Calculated properties

Q: What does rev-vdW-DF2 give for LiOH (anhydrous lithium hydroxide) (P4/nmm)?
A: The volume is 9.0 Å³/atom.
When LiOH (P4/nmm) is measured, the volume is 9.08 Å³/atom (diffraction).

Task: estimate the BEEF-vdW result for YRuP (Pnma).
Answer: volume 17.2 Å³/atom